Simulation summary

Q: What does r²SCAN+rVV10 give for the neutral point defect Ga_{Ag} in rhombohedral Ag6InGa8 in R-3 (30-atom cell, from the pure elements) (remark: doubtful: it includes the strain energy of another functional's geometry)?
A: The ΔEf is 0.3 eV.

Q: What does PBEsol give for the (100) face of tetragonal Pd4Si in P4/nbm (11.0 Å film)?
A: The surface formation energy is 2.0 J/m2.

Q: What does HSE06 give for the neutral point defect V_{Y} in tetragonal YRhPtSi2 in P4/nmm (40-atom cell)?
A: The density of states within about 0.4 eV of the Fermi energy is 0.248 states/eV per atom.

Task: estimate the HSE06 result for tetragonal Sr2AsBr in I41/amd.
Answer: calculated electronic band gap 1.9 eV

Task: estimate the HSE06 result for the (010) face of monoclinic MgZn2O3 in Cc (4.8 Å film).
Answer: ionization potential (IP) 6.4 eV

Task: estimate the HSE06 result for a neutral C interstitial in Mg4SnSb in P4/mmm (48-atom cell, from the pure elements) (remark: doubtful: it includes the strain energy of another functional's geometry).
Answer: ΔEf 1.1 eV

Task: estimate the r2SCAN result for monoclinic Cs2NH5 in Cm.
Answer: Debye temperature (elastic) 134.7 K

Q: What does PBEsol give for the (110) face of tetragonal CoPt4 in I4/m (8.6 Å film)?
A: The surface formation energy is 2.5 J/m2.

Q: What does r2SCAN give for KGaH in C2/m?
A: The a-axis length is 8.093 Å, the unit-cell parameter b is 4.696 Å and the lattice constant c is 7.333 Å.

Task: estimate the r2SCAN result for the point defect Pt_{Pb} in rock salt PbTe (1 in 16) (remark: doubtful).
Answer: total spin magnetic moment of the cell 0.500 μB and highest spin magnetic moment among all atomic sites 0.149 μB

Task: estimate the OFR2 result for the point defect Si_{As} (9-fold site) in hexagonal ScRh6As4 in P-6m2 (1 in 12) (remark: doubtful: it includes the strain energy of another functional's geometry).
Answer: energy of substitution -1.2 eV

Task: estimate the r2SCAN result for the point defect Al_{Co} (next to 6 Co, 3 Cu and 3 Ni) in rhombohedral Co4NiCu in R3 (1 in 16).
Answer: a-axis length 4.292 Å, lattice constant c 12.32 Å, avg. dopant–NN distance (12 neighbors) 2.512 Å and relative change in volume per atom 0.937 %

Q: What does r2SCAN give for the neutral point defect V_{Al} (site 3 of 3) in tetragonal Y2NiAl8 in P4/mmm (33-atom cell)?
A: The mean radial shift ⟨Δr⟩ of the defect's first neighbours (negative if inward) is -0.028 Å and the maximum atomic displacement in the host lattice is 0.419 Å.

Q: What does HSE06 give for orthorhombic Ti6NbBi in Amm2?
A: The bulk modulus is 123 GPa.

Q: What does HSE06 give for the (10-10) face of hexagonal Ta2RuAl3 in P63/mmc (8.8 Å film) (remark: doubtful: it includes the strain energy of another functional's geometry)?
A: The surface formation energy is 1.9 J/m2.

Q: What does HSE06 give for the (001) face of orthorhombic Ti3Ni in Cmcm (6.1 Å film)?
A: The calculated electronic band gap is 0.0 eV.

Measurements on Sr2CaWO6 (P21/c) find a band gap of 3.51 eV (double perovskite, powder, optical gap quoted from earlier work).
Q: What does HSE06 give for monoclinic Sr2CaWO6 in P21/c?
A: The calculated maximum gap around the Fermi energy is 4.704 eV and the calculated ε(lowest unoccupied) − ε(highest occupied) is 4.704 eV.

Q: What does PBEsol give for tetragonal Ni2ZrGe2 in I4/mmm?
A: The E_f is -0.6 eV/atom.

Task: estimate the PBEsol result for the (001) face of orthorhombic BiAlO3 in Pcca (9.8 Å film).
Answer: electron affinity (EA) 3.9 eV

Q: What does HSE06 give for In substituting for Sn in Zr5ZnSn3 in P63/mcm (1 in 12) (remark: doubtful: it includes the strain energy of another functional's geometry)?
A: The energy of substitution is 0.9 eV.

Q: What does vdW-DF2 give for the neutral point defect V_{Pd} in rhombohedral Pd2AuSi4 in R-3m (28-atom cell)?
A: The density of states within about 0.4 eV of the Fermi energy is 0.327 states/eV per atom.

Q: What does HSE06 give for the (010) surface of La3In2 in Immm (7.4 Å film)?
A: The calculated electronic band gap is 0.0 eV.

Q: What does r²SCAN+rVV10 give for orthorhombic CrIr2Rh in Ama2?
A: The total magnetic moment per atom is 0.3 μ_B/atom.

Experiment gives undoped Sr2SnO4 (Cmce) an optical gap of 4.6 eV (roughly, at an unstated temperature, by optical absorption).
Task: estimate the r²SCAN+rVV10 result for the point defect Au_{Sn} in tetragonal Sr2SnO4 in P42/ncm (1 in 4) (remark: doubtful).
Answer: calculated maximum gap around the Fermi energy 0.732 eV